1. rhombohedral ordered GaTe0.5Se0.5 (#160), +1.5% equibiaxial strain in (0001): r2SCAN+D3(BJ) volume 27.9 Å³/atom
2. SiO2 (I-4): r²SCAN volume 15.9 Å³/atom; vs observed: SiO2 (P3221): volume 12.56 Å³/atom (diffraction)
3. monoclinic SnPtS2TeSe (#12): r2SCAN+D3(BJ) volume 24.1 Å³/atom
4. hexagonal ordered In0.5Ga0.5S0.5Se0.5 (#186): HSE06+D3 volume 25.9 Å³/atom
5. hexagonal YPd2Al (#194), pressure: 12 GPa: OFR2 volume 16.9 Å³/atom
6. cubic BaZn (#221): MACE-MPA-0 (machine-learned potential) volume 34.6 Å³/atom
7. rhombohedral CsPbBr3 (#167): HSE06 volume 41.5 Å³/atom; vs observed: CsPbBr3 (Pnma): volume 39.83 Å³/atom (diffraction)
8. tetragonal ordered Sn0.125Ge0.875 (#121): PET-OMat-S (machine-learned potential) volume 20.5 Å³/atom